Calculated properties

When HgAl$_{4}$Sb$_{4}$Te in R3m is calculated with r2SCANh, the calculated band gap is 1.75 eV. When Be$_{2}$ZnCd$_{2}$SSe$_{4}$ in Cm (P1-type order, 50% pairs of dissimilar atoms) is calculated with HSE06, the calculated band gap is 2.64 eV. We ran LDA on PdPtSi in P4/nmm and found that its calculated band gap is 0.00 eV. We ran PBEsol on ordered GeS$_{0.5}$Te$_{0.5}$ in R3m (+0.75% (0001) biaxial strain) and found that its calculated band gap is 0.29 eV. When BeNaAgSiSe$_{4}$ in I-4 (I-4-type order, 100% pairs of dissimilar atoms) is calculated with SOGGA, the calculated band gap is 1.49 eV. We ran M06-2X on yttrium pentaphosphide in P2$_{1}$/m (+3% strain along [100], no Poisson relaxation) and found that its calculated band gap is 2.74 eV. When Sr2Ir2Al7Cd in P2/m is calculated with HSE06, the calculated band gap is 0.00 eV. When ScPb$_{2}$NbO$_{6}$ in Amm2 is calculated with LDA, the calculated band gap is 2.70 eV. Measurements on ScPb2NbO6 (alloy, Pm-3m) find a band gap of 3.2 eV (optical absorption edge). When SnAs2Se2Te2 in I-4m2 (on the lattice of SnSb2Se2Te2) is calculated with HSE06, the calculated band gap is 0.00 eV. We ran WC on BaSnZr$_{2}$O$_{6}$ in Amm2 and found that its calculated band gap is 3.12 eV. We ran r2SCAN on Cu2CaSiSSe3 in Cm and found that its calculated band gap is 1.60 eV. We ran r2SCAN on Tl$_{2}$Cu$_{2}$TiSe$_{4}$ in C2/m and found that its calculated band gap is 0.00 eV. When bismuth(III) fluoride in Cmcm is calculated with GW (G0W0 from r2SCAN), the calculated band gap is 7.19 eV. When Mn$_{7}$Pb in Fm-3m is calculated with r2SCAN, the calculated band gap is 0.00 eV. When MnPd in P4/mmm (at 6 GPa) is calculated with PBEsol+DMFT (remark: not the ground state), the calculated band gap is 0.00 eV. When Pb$_{3}$SeTe$_{2}$ in I4/mmm (external pressure of 3 GPa) is calculated with WC, the calculated band gap is 0.26 eV. When In$_{2}$CaGe in Fm-3m (lattice fixed to that of Li$_{2}$CaGe) is calculated with HSE06, the calculated band gap is 0.00 eV. We ran r2SCAN+rVV10 on WRh$_{3}$ in I4/mmm and found that its calculated band gap is 0.00 eV. When CoPd$_{5}$ in Amm2 is calculated with HSE06, the calculated band gap is 0.00 eV. When HfS3 in P21/m (-3% uniaxial strain along [100]) is calculated with SCAN0, the calculated band gap is 2.83 eV. When unstrained HfS3 (ZrSe3 type, P21/m) is measured, the optical gap is 1.95 eV (diffuse reflectance spectroscopy). When BaSF$_{6}$ in C2 is calculated with HSE12s, the calculated band gap is 6.29 eV. We ran TPSSh on Cs2InBiI6 in #225 (-3% biaxial strain in the (111) plane) and found that its calculated band gap is 1.07 eV. When Ta2NbWCo8 in P-4m2 is calculated with HSE06, the calculated band gap is 0.00 eV. When Sr2P2O2Se3 in C2/m is calculated with B1WC, the calculated band gap is 1.26 eV.